C24H24I2S2Si2 (P-1): theory against experiment

Volume. Experiment gives 12.04 Å³/atom (293 K, diffraction). Calculations give 11.47 Å³/atom with r²SCAN+rVV10.